DFT results

1. lithium (Li) in No. 225: rSCAN V/N 21.1 Å³/atom; vs experiment: volume = 21.35 Å³/atom (diffraction)
2. Ga<sub>2</sub>Al<sub>4</sub>AsPSb<sub>4</sub> in No. 156: PBE V/N 27.3 Å³/atom
3. SrCaTi<sub>2</sub>O<sub>6</sub> (strontium calcium titanium oxide) in No. 121: r2SCAN V/N 11.5 Å³/atom
4. CaPt<sub>5</sub> intermetallic in No. 191: PBEsol V/N 17.8 Å³/atom